Computed values

EuNiSn3 (I4mm), +0.8% biaxial strain in the (001) plane | PBEsol | average volume per atom: 23 Å³ per atom
Cs3SbF6 (R3) | SevenNet-l3i5 (machine-learned potential) | bulk elastic modulus: 22 GPa
YRh3B (Pm-3m), on the lattice of ScRh3B | v2-sregTM | N(E) within ~0.2 eV of E_F: 0.646 states/eV per atom
NbMoCr₃C₂ (Cm, No. 8), uniaxial strain ε = +2% along [001] | r2SCAN | cell parameter a: 8.510 angstrom | lattice parameter b: 2.904 angstrom | unit-cell parameter c: 6.768 angstrom | density ρ: 8.106 g/cm^3 | nearest-neighbor distance averaged over all atoms: 2.124 angstrom | shortest center-to-vertex distance in the Cr coordination polyhedron: 2.027 angstrom
Ga₆BP₆Sb (R3m, No. 160) | PET-OMat-S (machine-learned potential) | C44: 38.11 GPa | Poisson's ratio (Voigt–Reuss–Hill average): 0.265 | calculated Vickers hardness (empirical relation): 6.124 GPa | longitudinal sound speed in the polycrystalline material: 5.468 km/s | transverse sound velocity v_t of the polycrystalline aggregate: 3.092 km/s | θ_D^el: 373.5 K
La₅SbBi₄ (I4/m, No. 87) | PET-MAD-S 1.6 (machine-learned potential) | average volume per atom: 37 Å³ per atom
Cu₈Pb (I4/mmm, No. 139) | SevenNet-0 (machine-learned potential) (remark: without LO-TO splitting) | highest phonon wavenumber at q = 0 (without LO–TO splitting): 205 1/cm
cubic NaTaO₃ | BLYP (remark: doubtful) | CBM effective mass: 0.41 m_0
TiNb₂Si₃Ge₃ (C2, No. 5) | HSE06 | E_form: -0.5 eV/atom
MgLi₄P₂ (P4₂/mnm, No. 136) | PBEsol | E_form: -0.6 eV/atom
HfAlN (P4/nmm) | PBEsol | bulk elastic modulus: 139 GPa
CaCoNiSi₂ (I4̄, No. 82) | SevenNet-0 (machine-learned potential) | E_form: -0.7 eV/atom
PdFe5B2 (Immm) | r2SCAN | bulk elastic modulus: 185 GPa
FeO (I4/mmm, No. 139), at the lattice parameters of FeN | PBEsol | N(E) within ~0.4 eV of E_F: 1.512 states/eV per atom | maximum site-projected spin moment: 2.902 μ_B; vs experiment: FeO (Fm-3m): ordered moment = 4.03 μB (for Fe, for the composition Fe₀.₉₉O, at 8 K, by neutron diffraction, on a powder)
Mg₆S₅Se (R3m, No. 160) | PET-OMAD-S (machine-learned potential) | bulk elastic modulus: 54 GPa
Ta3Cu5 (P4/mmm), +1.6% biaxial strain in the (001) plane | TASK | N(E) within ~0.2 eV of E_F: 0.836 states/eV per atom
Ir₂Rh₄Al₃Cd₃ (Pmmm, No. 47), at the lattice parameters of Ir₂Rh₄Al₃Ga₃ | r2SCAN | nearest-neighbor distance averaged over all atoms: 2.553 angstrom | avg. NN distance at the Cd site (8 neighbors): 2.674 angstrom
TaZnGa2 (P4/mmm) | r2SCAN | E_form: -0.1 eV/atom
Au3Ag4In2 (C2/m) | r2SCAN | E_form: -0.1 eV/atom
ZnLi₇ (Fm3̄m, No. 225) | PBEsol | E_form: 0.0 eV/atom
NiPd5C2 (C2) | r2SCAN | E_form: 0.1 eV/atom
Ti2TaMo5 (I4/mmm) | PBEsol | computed energy band gap: 0.0 eV
Cs₂KVBr₆ (Fm3̄m, No. 225), antiferromagnetic order between adjacent (111) planes | LDA (remark: doubtful: the average over energy may be far from the value at the Fermi level itself, and can even change the other way) | N(E) within ~0.4 eV of E_F: 0.417 states/eV per atom
Hf5AgIn4 (P4/mmm) | PBEsol | N(E) within ~0.2 eV of E_F: 0.612 states/eV per atom